crystal; space group; system; method; remark; average volume per atom [Å³ per atom]; measured
SbGaH6; Fm-3m; -; GGA-PBEsol; -; 13.2; -
C16H6F4N2O2; P21/c; under an applied pressure of 6 GPa; HSE06+D3(BJ); doubtful: the cell isn't fully relaxed; 8.4; C16H6F4N2O2 (P21/c) at ambient pressure: volume 10.29 Å³/atom (100 K, diffraction)
Ir5CoNi2; I4/mmm; -; SOGGA; -; 12.8; -
CO2; Pa-3; -; r²SCAN+D3(BJ); -; 13.5; volume 14.82 Å³/atom (150 K, diffraction)
antipolar orthorhombic zirconium oxide; -; -; PET-OMAD-S (machine-learned potential); -; 11.1; ZrO2 (P21/c): volume 11.70 Å³/atom (diffraction)
CH8AsN3O4; P21/c; -; PET-MAD-S 1.6+D3(BJ) (machine-learned potential); -; 9.1; volume 9.58 Å³/atom (295 K, diffraction)
Rb2KAu3Bi2; R-3m; -; MACE-MPA-0 (machine-learned potential); -; 34.9; -
ScNi2Cd; Fm-3m; -; r2SCAN meta-GGA; -; 15.0; -
K3TaSeTe3; R3m; uniaxial [0001] strain of +0.5%; r2SCAN meta-GGA; -; 38.2; -
Sr2MgPd4Sb3; P-4m2; -; PET-MAD-S 1.6 (machine-learned potential); -; 22.8; -
MoMnIrGe; F-43m; uniaxial [001] strain of +1%; r2SCAN meta-GGA; doubtful; 14.1; -
Ba3Au2P4; C2/m; -; HSE06 hybrid DFT; -; 24.9; -
β-trilithium tantalate; -; uniaxial [100] strain of -2%; r2SCAN meta-GGA; -; 9.2; unstrained Li3TaO4 (C2/c): volume 9.39 Å³/atom (diffraction)
V6Cr5Ga; Immm; -; r2SCAN meta-GGA; -; 12.4; -
W2Mo2CrN5; P3m1; -; PET-OMat-S (machine-learned potential); -; 10.0; -
diyttrium triselenide; Ia-3; -; GGA-PBEsol; -; 28.1; -